Calculated properties

Within PET-OMat-S (machine-learned potential), IrNiSi4 [R-3m] is found to have an atomic volume of 14.5 Å³ per atom.

Within DFT-PBEsol, AuGaAl [F-43m] is found to have an atomic volume of 18.2 Å³ per atom.

Ga4TeSe3 [P3m1] was studied in PET-OMAD-S+D3(BJ) (machine-learned potential), where its atomic volume equals 24.2 Å³ per atom.

GaB3N2P2 [Pmm2] (at 2 GPa) was studied in rVV10, where its atomic volume equals 13.3 Å³ per atom.

Within DFT-PBE, SiTa [I-4m2] is found to have an atomic volume of 16.9 Å³ per atom.

Within DFT (LDA), thortveitite-type indium pyrosilicate (-1.5% biaxial strain in the (100) plane) is found to have an atomic volume of 11.5 Å³ per atom. Measurements on unstrained In2Si2O7 (C2/m) find a volume of 11.89 Å³/atom (300 K, diffraction).

Within DFT-PBEsol, CoPt2Ni [Cmmm] (+0.75% biaxial strain in the (100) plane) (remark: not the ground state) is found to have an atomic volume of 13.0 Å³ per atom.

AlBAs2 [C2/m] was studied in DFT (LDA) (remark: doubtful: it relaxed to a cell whose proportions differ from the given one's by over 8%), where its atomic volume equals 16.5 Å³ per atom.

Li2TlBiCl6 [Fm-3m] was studied in PET-OMAD-S (machine-learned potential), where its atomic volume equals 35.1 Å³ per atom.

Within PBE+rVV10L, m-hafnium dioxide is found to have an atomic volume of 11.6 Å³ per atom. Measurements on it find a volume of 11.53 Å³/atom (diffraction).

Ti2Ga [P63/mmc] (+2% uniaxial strain along [11-20]) was studied in DFT-PBEsol, where its atomic volume equals 15.8 Å³ per atom. Experimentally, unstrained Ti2Ga (P63/mmc) has a volume of 16.15 Å³/atom (diffraction).

Within DFT-PBE, GeZrSi2O8 [I-4] is found to have an atomic volume of 9.8 Å³ per atom.